Q: What does HSE06 hybrid DFT give for Cs2Mg3Te4 (space group No. 72)?
A: The computed smallest valence-to-conduction band separation at the same k-point is 3.40 eV.

Task: estimate the HSE06 hybrid DFT result for Na2MgSi3O8 (space group No. 4).
Answer: computed smallest valence-to-conduction band separation at the same k-point 6.24 eV, theoretical density 2.58 g/cm^3 and formation energy with respect to competing phases 0 meV per atom

Q: What does HSE06 hybrid DFT give for LiSi2P3 (space group No. 9)?
A: The computed smallest valence-to-conduction band separation at the same k-point is 1.54 eV.

Q: What does HSE06 hybrid DFT give for LaSbS3 (space group No. 62)?
A: The computed smallest valence-to-conduction band separation at the same k-point is 1.82 eV.

Q: What does HSE06 hybrid DFT give for TiGeTe6 (space group No. 12)?
A: The computed smallest valence-to-conduction band separation at the same k-point is 0.76 eV.

Q: What does r2SCAN+U give for Cu2(PO4)F (space group C2/c)?
A: The computed smallest valence-to-conduction band separation at the same k-point is 2.43 eV.

Task: estimate the HSE06 hybrid DFT result for CdGaSbS (space group No. 160).
Answer: computed smallest valence-to-conduction band separation at the same k-point 0.86 eV, theoretical density 5.11 g/cm^3 and formation energy with respect to competing phases 13 meV per atom

Experiment gives P (black phosphorus (orthorhombic), Cmce) a band gap of 0.33 eV (4.4 K, scanning tunneling spectroscopy).
Task: estimate the HSE06 hybrid DFT result for P (space group No. 164).
Answer: computed smallest valence-to-conduction band separation at the same k-point 2.46 eV

Q: What does HSE06 hybrid DFT give for La3Ga5O12 (space group Ia-3d)?
A: The computed smallest valence-to-conduction band separation at the same k-point is 4.77 eV.

In the lab, Ca3Al2Si3O12 (Ia-3d) shows a density of 3.5 g/cm³ (grossular garnet, specific gravity of mineral).
Q: What does r2SCAN0 give for Ca3Al2Si3O12 garnet?
A: The computed smallest valence-to-conduction band separation at the same k-point is 8.34 eV, the theoretical density is 3.66 g/cm^3 and the formation energy with respect to competing phases is -26 meV per atom.

Q: What does HSE06 hybrid DFT give for Ag2ReCl6 (space group No. 148)?
A: The computed smallest valence-to-conduction band separation at the same k-point is 2.68 eV and the computed band gap in the presence of spin-orbit coupling is 2.39 eV.

Task: estimate the HSE06 hybrid DFT result for AgZn2BO4 (space group No. 121).
Answer: computed smallest valence-to-conduction band separation at the same k-point 3.06 eV, computed band gap in the presence of spin-orbit coupling 2.05 eV, theoretical density 6.22 g/cm^3 and formation energy with respect to competing phases 59 meV per atom